First-principles data

Compound	Symmetry	Case	Functional	Volume per atom [Å3/atom]	experimental value
Nb5Cu	P4/mmm, #123	-	DFT (LDA)	16.2	-
Hf2MnRh	P4/mmm, #123	-0.8% [110] uniaxial strain	DFT-HSE06	16.3	-
seleninyl fluoride (SeOF2)	P21/m, #11	at 4 gigapascals	rVV10	13.4	SeOF2 (Pca21) at ambient pressure: volume 16.44 Å³/atom (diffraction)
ordered W0.75Mo0.25S0.75Se1.25	P3m1, #156	at 4.5 gigapascals	rVV10	18.9	-